L12 AuPd3 by PET-OMAD-S (machine-learned potential) → polycrystalline P-wave velocity 3.996 km s⁻¹, transverse wave speed c_T in a polycrystalline solid 1.680 km s⁻¹, Debye temperature from elastic constants 228.7 K
Heusler ScPd2In by PET-OMAD-S (machine-learned potential) → polycrystalline P-wave velocity 4.398 km s⁻¹, transverse wave speed c_T in a polycrystalline solid 2.039 km s⁻¹, Debye temperature from elastic constants 265.8 K
Cs3Br2Cl (P-3m1, trigonal) by DFT (LDA) → polycrystalline P-wave velocity 2.836 km s⁻¹, transverse wave speed c_T in a polycrystalline solid 1.602 km s⁻¹, Debye temperature from elastic constants 163.8 K
NbFeSb (F-43m, cubic) by PET-OMAD-S (machine-learned potential) → polycrystalline P-wave velocity 5.314 km s⁻¹, transverse wave speed c_T in a polycrystalline solid 2.846 km s⁻¹, Debye temperature from elastic constants 367.7 K; vs observed: Debye temperature = 375 K (polycrystal, calorimetric, C/T vs T² fit below 11 K)
PtCu3 (Pm-3m, cubic), at 1.5 GPa by DFT (PBEsol) → polycrystalline P-wave velocity 4.710 km s⁻¹, transverse wave speed c_T in a polycrystalline solid 2.212 km s⁻¹, Debye temperature from elastic constants 321.4 K
SrB6 (Pm-3m, cubic) by DFT (PBEsol) → polycrystalline P-wave velocity 9.306 km s⁻¹, transverse wave speed c_T in a polycrystalline solid 5.670 km s⁻¹, Debye temperature from elastic constants 854.2 K; vs observed: Debye temperature = 889 K
AlIn3Sb4 (P-43m, cubic) by PET-OMAD-S (machine-learned potential) → polycrystalline P-wave velocity 3.630 km s⁻¹, transverse wave speed c_T in a polycrystalline solid 2.011 km s⁻¹, Debye temperature from elastic constants 207.8 K
RhPt3 (Pm-3m, cubic) by DFT (PBEsol) → polycrystalline P-wave velocity 4.646 km s⁻¹, transverse wave speed c_T in a polycrystalline solid 2.236 km s⁻¹, Debye temperature from elastic constants 305.9 K
antifluorite K2S by PET-OMAD-S (machine-learned potential) → polycrystalline P-wave velocity 4.248 km s⁻¹, transverse wave speed c_T in a polycrystalline solid 2.394 km s⁻¹, Debye temperature from elastic constants 247.5 K
Ca4TeS3 (Pm-3m, cubic) by DFT (PBE) → polycrystalline P-wave velocity 5.519 km s⁻¹, transverse wave speed c_T in a polycrystalline solid 3.292 km s⁻¹, Debye temperature from elastic constants 367.1 K
LiRuIn2 (Fm-3m, cubic) by PET-OMAD-S (machine-learned potential) → polycrystalline P-wave velocity 4.374 km s⁻¹, transverse wave speed c_T in a polycrystalline solid 2.260 km s⁻¹, Debye temperature from elastic constants 295.3 K
Li2ZnGe (F-43m, cubic) by DFT (PBEsol) → polycrystalline P-wave velocity 5.019 km s⁻¹, transverse wave speed c_T in a polycrystalline solid 3.127 km s⁻¹, Debye temperature from elastic constants 425.6 K
HgTe (F-43m, cubic), at 4 GPa by DFT (PBEsol) → polycrystalline P-wave velocity 3.027 km s⁻¹, transverse wave speed c_T in a polycrystalline solid 1.200 km s⁻¹, Debye temperature from elastic constants 127.5 K; vs observed: HgTe (F-43m) at ambient pressure: longitudinal speed of sound = 2.76 km/s (298 K); HgTe (zinc blende, F-43m) at ambient pressure: Debye temperature = 142 K (from elastic constants)
MgAgSb (F-43m), at 3 GPa by PET-OMAD-S (machine-learned potential) → polycrystalline P-wave velocity 3.924 km s⁻¹, transverse wave speed c_T in a polycrystalline solid 1.661 km s⁻¹, Debye temperature from elastic constants 200.8 K; vs observed: MgAgSb (I-4c2) at ambient pressure: longitudinal speed of sound = 3.36 km/s, transverse speed of sound = 1.715 km/s
B2 AlRu (Pm-3m, cubic) by SevenNet-0 (machine-learned potential) → polycrystalline P-wave velocity 5.697 km s⁻¹, transverse wave speed c_T in a polycrystalline solid 2.713 km s⁻¹, Debye temperature from elastic constants 380.6 K
CsCl-type RuTi by PET-OMAD-S (machine-learned potential) → polycrystalline P-wave velocity 6.260 km s⁻¹, transverse wave speed c_T in a polycrystalline solid 3.429 km s⁻¹, Debye temperature from elastic constants 471.1 K
beta-PbF2 by DFT (PBEsol) → polycrystalline P-wave velocity 3.709 km s⁻¹, transverse wave speed c_T in a polycrystalline solid 1.739 km s⁻¹, Debye temperature from elastic constants 226.5 K; vs observed: longitudinal speed of sound = 3.43 km/s (fluorite, polycrystal), transverse speed of sound = 1.7 km/s (fluorite, single crystal, 298 K, Hill average of single-crystal constants, resonance), Debye temperature = 221.2 K (fluorite, single crystal, 300 K, from elastic constants, from Hill average velocities, ultrasonic pulse)
rock-salt CaSe (Fm-3m, cubic), +1% uniaxial strain along [001] by DFT (PBEsol) → polycrystalline P-wave velocity 4.985 km s⁻¹, transverse wave speed c_T in a polycrystalline solid 2.974 km s⁻¹, Debye temperature from elastic constants 333.6 K
zinc-blende SiGe, -1.5% biaxial strain in the (001) plane by DFT (PBEsol) → polycrystalline P-wave velocity 6.423 km s⁻¹, transverse wave speed c_T in a polycrystalline solid 3.804 km s⁻¹, Debye temperature from elastic constants 455.9 K
rock-salt RbCl (Fm-3m) by DFT (LDA) → polycrystalline P-wave velocity 3.367 km s⁻¹, transverse wave speed c_T in a polycrystalline solid 1.780 km s⁻¹, Debye temperature from elastic constants 185.5 K; vs observed: longitudinal speed of sound = 3.068 km/s (rock salt, 300 K, Hill average of single-crystal elastic constants, resonance), transverse speed of sound = 1.658 km/s (isotropic speed), Debye temperature = 169 K (from elastic constants at 4.2 K)
B2 WMo (Pm-3m) by PET-OMAD-S (machine-learned potential) → polycrystalline P-wave velocity 5.310 km s⁻¹, transverse wave speed c_T in a polycrystalline solid 2.680 km s⁻¹, Debye temperature from elastic constants 358.8 K
OsAl2 (I4/mmm, tetragonal), -0.5% biaxial strain in the (110) plane by DFT (PBEsol) → polycrystalline P-wave velocity 6.458 km s⁻¹, transverse wave speed c_T in a polycrystalline solid 3.945 km s⁻¹, Debye temperature from elastic constants 542.6 K
zinc-blende InP by DFT (PBEsol) → polycrystalline P-wave velocity 4.777 km s⁻¹, transverse wave speed c_T in a polycrystalline solid 2.591 km s⁻¹, Debye temperature from elastic constants 292.8 K; vs observed: longitudinal speed of sound = 5.13 km/s, transverse speed of sound = 3.1 km/s, Debye temperature = 321 K
WGeSi (Fdd2, orthorhombic) by DFT (PBEsol) → polycrystalline P-wave velocity 5.564 km s⁻¹, transverse wave speed c_T in a polycrystalline solid 3.028 km s⁻¹, Debye temperature from elastic constants 415.9 K
GeSiC2 (P-4m2, tetragonal), -2% biaxial strain in the (100) plane by DFT (PBEsol) → polycrystalline P-wave velocity 9.778 km s⁻¹, transverse wave speed c_T in a polycrystalline solid 5.971 km s⁻¹, Debye temperature from elastic constants 890.3 K
AlGa3P4 (P-43m) by PET-OMAD-S (machine-learned potential) → polycrystalline P-wave velocity 6.121 km s⁻¹, transverse wave speed c_T in a polycrystalline solid 3.463 km s⁻¹, Debye temperature from elastic constants 421.0 K
B1 BaS by DFT (PBEsol) → polycrystalline P-wave velocity 4.298 km s⁻¹, transverse wave speed c_T in a polycrystalline solid 2.432 km s⁻¹, Debye temperature from elastic constants 253.9 K
In2AlN3 (P-3m1, trigonal), +1.2% uniaxial strain along [0001] by DFT (PBEsol) → polycrystalline P-wave velocity 6.870 km s⁻¹, transverse wave speed c_T in a polycrystalline solid 3.952 km s⁻¹, Debye temperature from elastic constants 583.4 K
cubic ZnSe, -1% biaxial strain in the (001) plane by DFT (PBEsol) → polycrystalline P-wave velocity 4.435 km s⁻¹, transverse wave speed c_T in a polycrystalline solid 2.300 km s⁻¹, Debye temperature from elastic constants 273.0 K; vs observed: unstrained ZnSe (F-43m): longitudinal speed of sound = 4.27 km/s (298 K), transverse speed of sound = 2.46 km/s, Debye temperature = 289 K (calorimetric, low-temperature heat capacity)
ZrTiN2 (P4/mmm, tetragonal) by DFT (PBEsol) → polycrystalline P-wave velocity 8.848 km s⁻¹, transverse wave speed c_T in a polycrystalline solid 5.168 km s⁻¹, Debye temperature from elastic constants 774.2 K
B1 PbS by DFT (PBEsol) → polycrystalline P-wave velocity 3.669 km s⁻¹, transverse wave speed c_T in a polycrystalline solid 2.067 km s⁻¹, Debye temperature from elastic constants 231.9 K; vs observed: longitudinal speed of sound = 3460 m/s, or 3.46 km/s (NaCl type), transverse speed of sound = 1840 m/s (cubic, 298 K), Debye temperature = 225 K (cubic NaCl, calorimetric, three-dimensional Debye fit, 50 K to room temperature)
tetragonal rutile SnO2, +1.5% biaxial strain in the (001) plane by DFT (PBEsol) → polycrystalline P-wave velocity 6.528 km s⁻¹, transverse wave speed c_T in a polycrystalline solid 3.584 km s⁻¹, Debye temperature from elastic constants 513.5 K; vs observed: unstrained SnO2 (P42/mnm): transverse speed of sound = 3.75 km/s (polycrystal, ultrasonic); unstrained SnO2 (rutile, P42/mnm): longitudinal speed of sound = 7.14 km/s (polycrystal), Debye temperature = 563 K